First-principles data

According to r2SCAN+rVV10, BiTl₂Ca (P4/mmm) has a crystal density of 9.33 g cm⁻³, a signed distance to the hull of all other phases (positive above) of 25 meV atom⁻¹, an E_coh of 2.81 eV per atom and a N(EF) of 0.30 per eV per atom.
According to r2SCAN+rVV10, chalcopyrite AgAlS2 (I-42d) has a minimum eigenvalue of the hole effective-mass tensor of 1.83 m0, a largest principal effective mass of holes of 3.15 m0, a magnitude of the exchange splitting of the valence band edge of 0.00 eV and a vertical energy spacing from the valence band edge to the next band below of 0.41 eV.
According to r2SCAN+rVV10, CdMg₂Se₃ (Cmc2₁) has a volume per atom of 26.8 Å^3/atom.
According to r2SCAN+rVV10, averaged at 300 K, Mo₂AlLiO₈ (P-1) has a mean hole effective mass mh* of 7.91 m0.
At the DFT-r2SCAN level, Hf2TiN (P63/mmc) shows an incompressibility of 157 GPa.
According to DFT-r2SCAN, Cs2TiGe3O9 (P63/m) has a volume per atom of 15.7 Å^3/atom. When it is measured, the volume is 15.46 Å³/atom (diffraction).
At the DFT-r2SCAN level, Sc10In3Te3 (P-62m) shows a magnetic moment of 0.00 μB/atom.
According to DFT-HSE06, ZrHf₂N₄ (Cmcm) has a HSE06 frequency of the strongest IR mode of 281 cm^-1, a maximum IR mode intensity calculated with HSE06 of 6662 km/mol per formula unit, a total IR intensity per unit volume (HSE06) of 197.78 km/mol per Å³, a HSE06 intensity of the strongest IR band as a share of the total IR intensity of 40 % and a maximum phonon frequency ω_max at Γ (HSE06, no NAC) of 728 cm^-1.
At the DFT-r2SCAN level, VNb₂Mg₂O₈ (C2/c) shows a rigidity modulus of 67 GPa and a Young's modulus (Y) of 176 GPa.
At the DFT-r2SCAN level, Co₂SrAs₂ (I4/mmm) shows a formation energy from the elements of -0.61 eV per atom.
According to DFT-r2SCAN, Ba2Hf3Nb4O18 (P21/c) has a formation energy from the elements of -3.31 eV per atom.
At the r2SCAN+rVV10 level, BeCd₄S₅ (I-4) shows an incompressibility of 69 GPa.